At the r2SCAN+rVV10 level, Bi<sub>2</sub>Ca<sub>2</sub>Ba [P-3m1, #164] (remark: without LO-TO splitting) shows a highest-frequency Γ mode without LO–TO splitting of 176 cm^-1.
At the r²SCAN level, Na2PtO2 [Immm] (remark: without LO-TO splitting) shows a highest-frequency Γ mode without LO–TO splitting of 557 cm^-1.
At the r2SCAN+rVV10 level, barium bromoiodide (BaIBr) [Pnma, #62] (remark: without LO-TO splitting) shows a highest-frequency Γ mode without LO–TO splitting of 127 cm^-1.
At the r²SCAN level, AuPtAgF<sub>6</sub> [P-31c, #163] (remark: has imaginary modes; without LO-TO splitting) shows a highest-frequency Γ mode without LO–TO splitting of 560 cm^-1.
According to r2SCAN+rVV10, molybdenum ditelluride (MoTe<sub>2</sub>) [P-6m2, #187] (remark: without LO-TO splitting) has a highest-frequency Γ mode without LO–TO splitting of 293 cm^-1. Experimentally, MoTe2 (P63/mmc) has a highest zone-centre phonon of 290 cm⁻¹ (micro-Raman).
According to r2SCAN+U, CoSr<sub>2</sub>BaO<sub>5</sub> [I4/mcm, #140] (remark: without LO-TO splitting) has a highest-frequency Γ mode without LO–TO splitting of 711 cm^-1.
According to r2SCAN+U, CrAuF<sub>6</sub> [R-3, #148] (remark: without LO-TO splitting) has a highest-frequency Γ mode without LO–TO splitting of 507 cm^-1.
According to r²SCAN, RuSrN<sub>3</sub> [P2/m, #10] (remark: without LO-TO splitting) has a highest-frequency Γ mode without LO–TO splitting of 1644 cm^-1.
At the r²SCAN level, Ag<sub>4</sub>TeS<sub>5</sub> [I4/m, #87] (remark: without LO-TO splitting) shows a highest-frequency Γ mode without LO–TO splitting of 247 cm^-1.
According to r2SCAN+rVV10, tantalum disulfide (TaS<sub>2</sub>) [R-3m, #166] (remark: has imaginary modes; without LO-TO splitting) has a highest-frequency Γ mode without LO–TO splitting of 380 cm^-1. Experiment gives TaS2 (2H, P63/mmc) a highest zone-centre phonon of 404 cm⁻¹ (single crystal, 300 K, Raman spectroscopy).
At the r²SCAN level, alpha-Na2PtO3 [C2/c] (remark: without LO-TO splitting) shows a highest-frequency Γ mode without LO–TO splitting of 589 cm^-1.
At the r2SCAN+rVV10 level, InSb<sub>2</sub>Se<sub>3</sub> [P-3m1, #164] (remark: without LO-TO splitting) shows a highest-frequency Γ mode without LO–TO splitting of 206 cm^-1.